Computed values

| formula | space group | case | functional | remark | result | measured |
|---|---|---|---|---|---|---|
| GaAl3As2BiSb | Cm | - | PET-OMAD-S (machine-learned potential) | - | transverse speed of sound in a polycrystal 2.349 km/s; elastic Debye temperature 261.9 K | - |
| TiNb5 | Cmmm | at 7.5 GPa | PBEsol | - | density of states within about 0.2 eV of the Fermi level 1.488 states/eV per atom | - |
| ordered MgS$_{0.25}$Se$_{0.25}$Te$_{0.5}$ | R3m | - | r²SCAN | - | volume 28.9 Å³ per atom | - |
| CrSiTe3 | R-3 | +2.4% uniaxial strain along [1-100], other dimensions held | MS1 | - | net magnetic moment 0.60 μB per atom | unstrained CrSiTe3 (R-3): saturation moment per atom 0.572 μB (single crystal, 2 K, SQUID magnetometry) |
| Pd7In | I4/mmm | - | r²SCAN | - | formation energy -0.26 eV per atom | - |
| SrZn$_2$PtGe | I4mm | - | SG4 | - | density of states within about 0.2 eV of the Fermi level 0.393 states/eV per atom | - |
| Cr$_3$Al | Pm-3n | - | r²SCAN | - | volume 11.9 Å³ per atom | - |
| Mg$_3$ZrIr$_4$ | P4/mmm | - | PBEsol | - | bulk modulus 173 GPa | - |
| Sr$_2$RuH$_6$ | Fm-3m | +1% biaxial strain in the (001) plane | r2SCAN+D3(BJ)-ATM | - | lowest optical phonon at the zone centre (negative if imaginary) 134.1 cm⁻¹; mean electronic relative permittivity 4.002; long-wavelength refractive index (mean over directions) 2.000; birefringence (extraordinary less ordinary index) -0.004 | - |
| LaGaSe$_2$ | P2$_1$ | +2% biaxial strain in the (001) plane | B1WC | - | calculated smallest direct gap 1.515 eV | - |
| CdSiF$_6$ | R-3 | - | r2SCAN+D3(BJ)-ATM | doubtful | hole mass (harmonic mean over directions) 2.583 m_e | - |
| Ag$_3$TaSe$_4$ | P-43m | - | PET-OMat-S (machine-learned potential) | - | lowest optical phonon at the zone centre (negative if imaginary) 40.16 cm⁻¹; mean lattice thermal conductivity at 300 K 2.281 W/(m K); mean lattice thermal conductivity at 300 K with a single isotope of each element 2.293 W/(m K) | - |